Simulation summary

r²SCAN+D3 gives greenockite (CdS) (remark: the highest polar mode's) a frequency of the q = 0 transverse optical mode of 238 cm^-1. When it is measured, the zone-centre TO phonon is 30 meV, or 242 cm⁻¹ (wurtzite, 4 K).

revTPSS gives InAlP$_{2}$ (I-42d, no. 122) an atomic volume of 22.9 Å³ per atom.

HSEsol predicts that UO2 (Fm-3m) has a single-crystal elastic constant C33 of 411 GPa, a single-crystal elastic constant C44 of 76.7 GPa and a single-crystal elastic constant C66 of 76.7 GPa. As measured, it has a C44 of 64.1 GPa (fluorite, single crystal).

HSE06 predicts that orpiment (As$_{2}$S$_{3}$) has an atomic volume of 28.9 Å³ per atom. As measured, As2S3 (P21/c) has a volume of 23.14 Å³/atom (diffraction).